How well do first-principles methods describe SrCd(SeO3)2 (P21/c)?

Volume. Calculations give 16.43 Å³/atom with DFT-r2SCAN. Measurements give 16.25 Å³/atom (273 K, diffraction).